Calculations on rock salt GaN with P on 4.17% of the anion sites (stress-free, Ga48P2N46 cell) with DFT (LDA) (remark: not checked against measurements) yield a lattice constant a of 4.343 Å.

Calculations on layered hexagonal (held flat) GaN with Mg on 25% of the cation sites and W on 8.33% of the cation sites (stress-free, one quasi-random Ga32Mg12W4N48 cell) with DFT (PBEsol) (remark: not checked against measurements) yield a lattice constant a of 3.408 Å and a lattice constant c of 4.572 Å.

Calculations on B1 MgO in which 2 Mg atoms are replaced by Sc and 2 O atoms by N, in 16 formula units (lowest arrangement found, stress-free, space group Fmmm, pseudocubic axes a ≤ b ≤ c) with DFT (PBEsol) (remark: not checked against measurements) yield a lattice constant a of 4.251 Å, a lattice constant b of 4.267 Å, a lattice constant c of 4.267 Å, a volume per formula unit of 19.35 Å³ and a largest deviation of a cell angle from 90° of 0.2 degrees.

With DFT (LDA), we obtain for layered hexagonal (held flat) GaN with Li on 12.5% of the cation sites and Ti on 25% of the cation sites (stress-free, one quasi-random Ga30Ti12Li6N48 cell) (remark: not checked against measurements) a lattice constant a of 3.341 Å and a lattice constant c of 4.439 Å.

Calculations on rock salt AlN with Mg on 37.5% of the cation sites and W on 12.5% of the cation sites (stress-free, one quasi-random Al24Mg18W6N48 cell) with r²SCAN+rVV10 (remark: not checked against measurements) yield a lattice constant a of 4.194 Å.

Calculations on Li-Ta codoped zincblende AlN with 4.17% and 4.17% of the cations replaced, respectively (stress-free, one quasi-random Al44Li2Ta2N48 cell) with r²SCAN+rVV10 (remark: not checked against measurements) yield a lattice constant a of 4.393 Å.

With DFT (PBEsol), we obtain for planar-constrained hexagonal h-ZnO doped with Ce on 4.17% of cation sites and charge-balanced by 4.17% cation vacancies (stress-free, one quasi-random Zn44Ce2O48 cell) (remark: not checked against measurements) a lattice constant a of 3.423 Å and a lattice constant c of 4.488 Å.

With hybrid DFT (HSE06), we obtain for ZrO2:(Sc,W) in the polar Pca2₁ phase, on 12.5% and 6.25% of cation sites respectively (stress-free, one quasi-random Zr26Sc4W2O64 cell) (remark: not checked against measurements) a lattice constant a of 5.274 Å, a lattice constant b of 5.039 Å and a lattice constant c of 5.071 Å.

Measurements on Ta3B4 (Immm) find a = 3.133 Å (on the paper's own axes). Calculations on Ta3B4 (space group Immm) with DFT (r2SCAN) yield a lattice constant a of 3.1333 Å, a lattice constant b of 3.2854 Å and a lattice constant c of 14.0039 Å.

With DFT (LDA), we obtain for layered hexagonal (held flat) AlN with Mg on 16.7% of the cation sites and Ti on 16.7% of the cation sites (clamped to the wurtzite phase's (0001) plane at -1% biaxial strain, one quasi-random Al32Mg8Ti8N48 cell) (remark: not checked against measurements) a lattice constant a of 3.137 Å and a lattice constant c of 4.391 Å.

Calculations on zinc blende AlN:As with As on 4.17% of anion sites (stress-free, Al48N46As2 cell) with DFT (r2SCAN) (remark: not checked against measurements) yield a lattice constant a of 4.421 Å.

Calculations on rutile-type TiO2 with 1 Bi on the Ti sublattice and 1 F on the O sublattice per 16-formula-unit cell (lowest arrangement found, stress-free, space group Fmm2, the ideal rutile cell's axes a ≤ b) with r²SCAN+rVV10 (remark: not checked against measurements; the rutile cell can't hold a distortion that may lower it) yield a lattice constant a of 4.633 Å, a lattice constant b of 4.633 Å, a lattice constant c of 3.005 Å, a volume per formula unit of 32.25 Å³ and a largest deviation of a cell angle from 90° of 1.3 degrees.

With DFT (PBEsol), we obtain for perovskite-type BaZrO3 in which tin replaces 4 of the zirconium atoms in 8 formula units (one quasi-random cell, stress-free, space group P2/m, pseudocubic axes a ≤ b ≤ c) (remark: not checked against measurements; its symmetry isn't settled) a lattice constant a of 4.149 Å, a lattice constant b of 4.150 Å, a lattice constant c of 4.153 Å, a volume per formula unit of 71.51 Å³ and a mean bond angle at the anions that join octahedra of 177.0 degrees.

Calculations on layered hexagonal (held flat) Al0.67Sc0.33N with P on 4.17% of the anion sites (stress-free, one quasi-random Al32Sc16P2N46 cell) with DFT (PBEsol) (remark: not checked against measurements) yield a lattice constant a of 3.482 Å and a lattice constant c of 4.273 Å.

With DFT (PBEsol), we obtain for planar-constrained hexagonal h-Zn0.67Mg0.33O doped with In on 8.33% of cation sites and charge-balanced by 4.17% cation vacancies (stress-free, one quasi-random Zn26Mg16In4O48 cell) (remark: not checked against measurements) a lattice constant a of 3.481 Å and a lattice constant c of 4.374 Å.

With DFT (PBEsol), we obtain for layered hexagonal (held flat) GaN with Mg on 4.17% of the cation sites and Ge on 4.17% of the cation sites (stress-free, one quasi-random Ga44Mg2Ge2N48 cell) (remark: not checked against measurements) a lattice constant a of 3.316 Å and a lattice constant c of 4.693 Å.

With DFT (LDA), we obtain for Sn-substituted Ruddlesden-Popper Sr5Ti4O13 (1 Sn on Ti sites per 2 f.u.) (stress-free, space group C2, the ideal Ruddlesden-Popper cell's axes a ≤ b) (remark: not checked against measurements; its symmetry isn't settled) a lattice constant a of 3.860 Å, a lattice constant b of 3.860 Å, a lattice constant c of 35.750 Å, a volume per formula unit of 266.32 Å³ and a mean bond angle at the anions that join octahedra of 173.0 degrees.

With DFT (r2SCAN), we obtain for AlN:Be,Ge (16.7 and 16.7 cat%, respectively), layered hexagonal structure with the layers fixed flat (stress-free, one quasi-random Al32Be8Ge8N48 cell) (remark: not checked against measurements) a lattice constant a of 3.217 Å and a lattice constant c of 4.305 Å.

With DFT (r2SCAN), we obtain for cubic zinc-blende ZnS with 4.17% of the cations substituted by Cd (stress-free, one quasi-random Zn46Cd2S48 cell) (remark: not checked against measurements) a lattice constant a of 5.410 Å.

Calculations on zinc blende AlN with Be on 18.8% of the cation sites and compensating vacancies on 6.25% of the N sites (stress-free, one quasi-random Al39Be9N45 cell) with DFT (r2SCAN) (remark: not checked against measurements) yield a lattice constant a of 4.335 Å.

Calculations on calcium- and niobium-codoped wurtzite GaN, with 25% and 12.5% of cation sites occupied, respectively (stress-free, one quasi-random Ga30Ca12Nb6N48 cell) with DFT (r2SCAN) (remark: not checked against measurements) yield a lattice constant a of 3.363 Å and a lattice constant c of 5.426 Å.

With DFT (LDA), we obtain for perovskite BaTiO3 with 2 Na for Ba and 1 O vacancy in 8 formula units (lowest arrangement found, stress-free, space group Pm, pseudocubic axes a ≤ b ≤ c) (remark: not checked against measurements) a lattice constant a of 3.883 Å, a lattice constant b of 3.929 Å, a lattice constant c of 3.952 Å, a volume per formula unit of 60.29 Å³, a mean bond angle at the anions that join octahedra of 172.3 degrees and a largest deviation of a cell angle from 90° of 0.1 degrees.

Calculations on Ga-doped rocksalt Zn0.67Mg0.33O with Ga on 8.33% of cation sites and charge-compensating cation vacancies on 4.17% (stress-free, one quasi-random Zn26Mg16Ga4O48 cell) with r²SCAN+rVV10 (remark: not checked against measurements) yield a lattice constant a of 4.224 Å.

Calculations on layered hexagonal (held flat) Al0.75Sc0.25N with Mg on 8.33% of the cation sites and Zr on 8.33% of the cation sites (stress-free, one quasi-random Al28Sc12Zr4Mg4N48 cell) with DFT (LDA) (remark: not checked against measurements) yield a lattice constant a of 3.436 Å and a lattice constant c of 4.280 Å.

With DFT (r2SCAN), we obtain for sodium- and boron-codoped wurtzite ZnO, with 16.7% and 16.7% of cation sites occupied, respectively (stress-free, one quasi-random Zn32Na8B8O48 cell) (remark: not checked against measurements) a lattice constant a of 3.209 Å and a lattice constant c of 5.142 Å.

Calculations on strontium- and germanium-codoped wurtzite AlN, with 25% and 25% of cation sites occupied, respectively (stress-free, one quasi-random Al24Sr12Ge12N48 cell) with r²SCAN+rVV10 (remark: not checked against measurements) yield a lattice constant a of 3.341 Å and a lattice constant c of 5.255 Å.

With DFT (PBEsol), we obtain for layered hexagonal (held flat) AlN with Ca on 4.17% of the cation sites and Sn on 4.17% of the cation sites (stress-free, one quasi-random Al44Ca2Sn2N48 cell) (remark: not checked against measurements) a lattice constant a of 3.344 Å and a lattice constant c of 4.218 Å.

With r²SCAN+rVV10, we obtain for AlN:Zn,Hf (16.7 and 16.7 cat%, respectively), layered hexagonal structure with the layers fixed flat (clamped to the wurtzite phase's (0001) plane at +1% biaxial strain, one quasi-random Al32Zn8Hf8N48 cell) (remark: not checked against measurements) a lattice constant a of 3.246 Å and a lattice constant c of 4.551 Å.

With DFT (r2SCAN), we obtain for wurtzite-structure ZnO with 16.7% of its cation sites occupied by Co (stress-free, one quasi-random Zn40Co8O48 cell) (remark: not checked against measurements) a lattice constant a of 3.236 Å and a lattice constant c of 5.212 Å.

Calculations on the 180° domain wall on the (11-20) plane in wurtzite Al0.583Lu0.417N (the armchair inversion boundary, one random arrangement of 240 sites) with r²SCAN+rVV10 yield a lattice constant a (of a single domain) of 3.373 Å and a lattice constant c (of a single domain) of 5.107 Å.

Calculations on polar orthorhombic (Pca21) Hf0.5Zr0.5O2 with Ga on 6.25% of the cation sites and P on 6.25% of the cation sites (stress-free, one quasi-random Hf14Zr14Ga2P2O64 cell) with DFT (LDA) (remark: not checked against measurements) yield a lattice constant a of 5.209 Å, a lattice constant b of 4.972 Å and a lattice constant c of 5.030 Å.

Calculations on polar orthorhombic (Pca21) ZrO2 with Sn on 6.25% of the cation sites ((001) film at +2% biaxial strain, one quasi-random Zr30Sn2O64 cell) with DFT (PBEsol) (remark: not checked against measurements) yield a lattice constant a of 5.368 Å, a lattice constant b of 5.149 Å and a lattice constant c of 5.021 Å.